When lanthanum monofluoride (Fm-3m) is calculated with PBE, the mean atomic volume is 18.9 Å³ per atom. When MnPdGe (Ima2) is calculated with r2SCAN, the mean atomic volume is 15.4 Å³ per atom. In experiments on MnPdGe (P-62m), the volume is 15.17 Å³/atom (diffraction). We ran r2SCAN on SrB3C3 (Pm-3n) and found that its mean atomic volume is 8.3 Å³ per atom. When SiNH6I (P2_1/m) is calculated with PBE+D3, the mean atomic volume is 13.2 Å³ per atom.